DFT results

PdTiGe in P-62m, #189; DFT (PBE); lattice constant a: 6.647 Å; lattice constant c: 3.729 Å; density: 7.923 g/cm³; mean distance to the nearest neighbour: 2.583 Å; vs experimental value: a = 6.603, c = 3.7 Å (293 K, diffraction)
WRuCN in P-6m2, #187; LAK; density of states within about 0.2 eV of the Fermi level: 0.656 states/eV per atom
BiInS2 in P3m1, #156; rev-vdW-DF2; density: 4.398 g/cm³; mean distance to the nearest neighbour: 2.688 Å; lattice constant a: 4.626 Å; lattice constant c: 7.904 Å; mean distance from the In site to its 4 nearest neighbours: 3.076 Å
SnP in P63/mmc, #194, starting prototype: NiAs; DFT (r2SCAN) (remark: doubtful: it includes the strain energy of another functional's geometry); energy relative to the I4mm structure: 79.52 meV/atom
PdIrFe2 in P4/mmm, #123; RPBE (remark: doubtful: the average over energy may be far from the value at the Fermi level itself, and can even change the other way); density of states within about 0.4 eV of the Fermi level: 0.754 states/eV per atom
wurtzite BP, at 2.5 GPa; DFT (r2SCAN); lowest optical phonon at the zone centre (negative if imaginary): 223.5 cm⁻¹; mean electronic relative permittivity: 8.673; vs experimental value: BP (zincblende, F-43m) at ambient pressure: electronic permittivity = 8.6
AgLiSe in F-43m, #216; PBE+D3(BJ); volume: 19.3 Å³ per atom
AuLi2Sb in F-43m, #216, ε_[111] = +2.4%, uniaxial; DFT (PBE); calculated band gap: 0.00 eV
CuPbK2Br6 in Fm-3m, #225; revPBE (remark: doubtful); density of states within about 0.2 eV of the Fermi level: 0.260 states/eV per atom
Nb2TaZrN4 in Pmm2, #25; DFT (PBE); density of states within about 0.2 eV of the Fermi level: 0.355 states/eV per atom
YTi3N4 in Pm-3m; GFN1-xTB (tight binding); lowest optical phonon at the zone centre (negative if imaginary): 159.8 cm⁻¹
MgCdGa2Al2O8 in Imm2; DFT (r2SCAN); lattice constant a: 5.856 Å; lattice constant b: 5.978 Å; lattice constant c: 8.393 Å; density: 5.178 g/cm³; mean distance to the nearest neighbour: 1.951 Å; shortest distance from O to its first shell of neighbours: 1.903 Å
Ti2NbTa2C5 in R3m, +0.5% biaxial strain in the (10-10) plane; MACE-MPA-0 (machine-learned potential); volume: 10.9 Å³ per atom
Heusler SnFeCo2 in Fm-3m, #225; WC; largest spin moment on one atom: 2.730 μB
Pb2SeTe in Pm, #6, +3% isotropic strain within the (010) plane; DFT (r2SCAN); calculated smallest direct gap: 1.049 eV; vs experimental value: unstrained PbSe0.5Te0.5 (alloy, Fm-3m): band gap = 0.3 eV (300 K, optical gap)
SiGe in I-4m2, +2% uniaxial strain along [110]; GFN1-xTB (tight binding); energy relative to the unstrained cell: 2.362 meV/atom; uniaxial stress, positive in tension: 1.677 GPa